Simulation summary

(010) MnP-type iridium monosilicide surface in Pnma, d_slab = 6.5 Å by r²SCAN+SOC → density of states within about 0.2 eV of the Fermi level 0.451 states/eV per atom
Nb5B2As in Fmmm, neutral Nb vacancy (3-fold site), 32-atom cell, from the pure elements by PET-OMAD-S (machine-learned potential) → defect formation energy 3.2 eV
(010) Ga₃AlBAs₅ surface in Cm, d_slab = 5.8 Å by r²SCAN+D3(BJ) → electron affinity 5.0 eV
SrAgP in P63/mmc, Sb substituting for P, 1 in 8 by r2SCAN → lattice constant a 4.455 Å, lattice constant c 8.376 Å, mean distance from the doped site to its 3 nearest neighbours 2.724 Å, change in volume per atom 2.921 %
TaNbCAs in P3̄m1 by rMS-RPBEl → density of states within about 0.4 eV of the Fermi level 0.329 states/eV per atom
CsPS₃ in Immm by PBEsol → energy of formation -0.7 eV/atom
(010) In₂Ga₃P₂Sb₃ surface in Cm, d_slab = 6.4 Å by r²SCAN+D3(BJ)-ATM → calculated smallest direct gap 0.829 eV
Cd₂HgZnS₄ in I4̄, Sᵢ⁰ center, 32-atom host supercell, chemical potentials taken from the elemental phases by HSE06 (remark: doubtful: it includes the strain energy of another functional's geometry) → defect formation energy 1.8 eV
(110) Ca₂LaCu surface in P4mm, d_slab = 5.1 Å by PBEsol → work function 2.8 eV
MoIr₂Co in Cmcm by PBEsol+DMFT → largest lasting moment of a d shell in the paramagnet 0.289 μB, largest instantaneous moment of a d shell 1.756 μB
Y₂IrGa in P4/mmm, Nᵢ⁰ center, 32-atom host supercell, chemical potentials taken from the elemental phases by r2SCAN → defect formation energy -1.9 eV
Al₅P₄Sb in I4̄ by SevenNet-0 (machine-learned potential) → bulk modulus 84 GPa
Ga7AlTe4Se4 in P3m1, neutral Se-on-Ga antisite (site 6 of 7), 48-atom cell, from the pure elements by r²SCAN+D3(BJ) → defect formation energy 2.5 eV
(112̄0) Ga₂AlB₂As₅ surface in R3m, d_slab = 3.7 Å by HSEsol → calculated band gap 2.1 eV
Pd₃Cu₅ in Cmmm by HSEsol → density of states within about 0.4 eV of the Fermi level 0.252 states/eV per atom
L21 MnCo₂Ge by PBEsol+DMFT → largest lasting moment of a d shell in the paramagnet 3.365 μB, largest instantaneous moment of a d shell 3.551 μB
SrNi3Ge2 in P63/mmc, (10-10) surface, 3.5 Å film by HISS (remark: doubtful: it includes the strain energy of another functional's geometry) → surface energy 1.7 J/m2
HfZr3Se8 in R-3m by HSE06+D3 → calculated band gap 0.9 eV
1T-TiS2 in P-3m1, Se substituting for S, 1 in 18 by mBEEF → calculated widest gap near the Fermi level 0.231 eV, calculated gap between filled and empty levels 0.231 eV; vs expt.: undoped TiS2 (C6, P-3m1): optical gap = 0.7 eV (298 K, Ti1+xS2, x near 0)
BaLuAgS₃ in Cmcm by MS0 (remark: doubtful: it includes the strain energy of another functional's geometry) → energy of formation -1.7 eV/atom
In₆AlGaSb₈ in Amm2 by r2SCAN → mean distance from Al to its 4 nearest neighbours 2.685 Å
(101̄0) ScV₂B₆ surface in P6/mmm, d_slab = 4.5 Å by HSE06 → calculated band gap 0.0 eV
TaNi6In in P4/mmm, neutral In-on-Ta antisite, 32-atom cell by BEEF-vdW → density of states within about 0.4 eV of the Fermi level 0.747 states/eV per atom
TiIrSi in Pnma by PBEsol → density of states within about 0.4 eV of the Fermi level 0.640 states/eV per atom
NbS in P-3m1 by PBEsol → density of states within about 0.4 eV of the Fermi level 0.608 states/eV per atom
(010) orthorhombic gadolinium trifluoride surface, d_slab = 7.0 Å by SevenNet-l3i5 (machine-learned potential) → surface energy 0.5 J/m2
CoNbGe₂ in P4/nmm, Geᵢ⁰ center, 32-atom host supercell, chemical potentials taken from the elemental phases by HSE06 (remark: doubtful: it includes the strain energy of another functional's geometry) → defect formation energy 5.1 eV
UFe₂B₆ in Immm, V_Fe⁰ center, 27-atom host supercell, chemical potentials taken from the elemental phases by PET-OMat-S (machine-learned potential) → defect formation energy 2.5 eV
Y2PdAs2 in P63mc, (11-20) surface, 8.5 Å film by HISS (remark: doubtful: this k-mesh is coarse for a metal) → ionization energy 4.1 eV
bismuth tantalate (BiTaO₄) in Cm, (010) face, d_slab = 7.9 Å by HISS → calculated smallest direct gap 5.065 eV; vs expt.: bulk BiTaO4 (P-1): band gap = 3.06 eV (powder, UV-vis diffuse reflectance)
silver thioarsenate (Ag₃AsS₄) in Pmn2₁ by revTPSS → onset of strong absorption (10 per μm) 1.845 eV, reflectance at 589 nm 27.43 %, refractive index at 589 nm 3.021, extinction coefficient at 589 nm 0.695, refractive index at 193 nm 2.221, extinction coefficient at 193 nm 1.262
CsRbAg₆Te₄ in C2/m by HSE06 → bulk modulus 9 GPa